First-principles data

1. Zr₂Ti₂NbN₅ (No. 71): PBE mean density of states in a window of roughly ±0.2 eV centred on EF 0.406 states/eV per atom
2. CsVMo₂O₈ (No. 164), at 8 GPa: PBE+U net spin moment 0.17 μ_B/atom
3. GeCSi₆ (No. 146): PET-OMat-S (machine-learned potential) atomic volume 16.2 Å3/atom
4. CoCl₂, two-dimensional structure, uniaxial Δa/a0 = +1.5% at fixed transverse dimensions, with a the shortest lattice vector: PW91 highest spin magnetic moment among all atomic sites 2.517 Bohr magnetons, energy difference ΔE with respect to the unstrained lattice 0.874 meV/atom, uniaxial stress (tension positive) 0.530 N/m
5. Ti₃C₂Ge MAX phase, under biaxial strain of +0.8% in the (0001) plane: PBEsol lattice parameter a 3.092 Å, length of lattice vector c 17.63 Å, mass density 5.466 g/cm3, average distance from each atom to its closest neighbor 2.209 Å, shortest Ge–X distance (X in the first shell) 2.732 Å, longest Ge–neighbour distance in the first coordination sphere 3.092 Å; vs experiment: unstrained Ti3C2Ge (P63/mmc): a = 3.087 Å (powder, X-ray diffraction), density 5.55 g/cm³
6. AgAl (P-6m2), +1.6% biaxial strain in the (0001) plane: EAM (force field) (remark: doubtful: it relaxed to a cell whose proportions differ from the given one's by over 8%; without LO-TO splitting) top zone-centre optical mode 243 1/cm
7. ordered Ga₀.₅Al₀.₅N (No. 156), shear strain of +1.5% between the [0001] and [11̄00] directions: PET-OMAD-S (machine-learned potential) energy difference ΔE with respect to the unstrained lattice 0.738 meV/atom, tangential stress 1.416 GPa
8. ordered Ge₁.₅Si₁.₅N₄ (No. 6): HSE06@PBE computed E_gap 4.85 eV